blue gold (In2Au); PBEsol; volume: 23 Å³ per atom; vs measured: volume 22.91 Å³/atom (diffraction)
NbRu2Al (Fm-3m); PET-OMAD-S (machine-learned potential); volume: 14 Å³ per atom; vs measured: volume 14.43 Å³/atom (diffraction)
cristobalite-type BAsO4, +1.5% biaxial strain in the (001) plane; MACE-MPA-0 (machine-learned potential); volume: 13 Å³ per atom; vs measured: unstrained BAsO4 (I-4): volume 11.26 Å³/atom (diffraction)
ZrHfC2 (I4_1/amd); r2SCAN; volume: 13 Å³ per atom
SrTl (Pm-3m); vdW-DF; volume: 37 Å³ per atom; vs measured: volume 32.92 Å³/atom (diffraction)
W2Ta (P-3m1); PET-OMat-S (machine-learned potential); volume: 17 Å³ per atom
Na3As-type Na3Sb; PET-OMAD-S (machine-learned potential); volume: 29 Å³ per atom; vs measured: volume 29.48 Å³/atom (diffraction)
Zr2HfCN2 (P3m1); PBEsol; volume: 12 Å³ per atom